Calculated properties

With AFQMC on the volume (with the RPA's size correction), we obtain for Nowotny–Juza LiZnP a V_AFQMC of 15.55 Å³/atom, an AFQMC volume correction of 0.5 % and a B_0 (AFQMC) of 67 GPa. When it is measured, the volume is 16.08 Å³/atom (diffraction). With AFQMC on the volume (with the RPA's size correction and r2SCAN's curve), we obtain for monoclinic AlNbO4 a V_AFQMC of 11.78 Å³/atom and a B_0 (AFQMC) of 172.8 GPa. With AFQMC on the volume (with the RPA's size correction), we obtain for NaCuS2 (Cccm, orthorhombic) a V_AFQMC of 17.52 Å³/atom and an AFQMC volume correction of -0.8 %.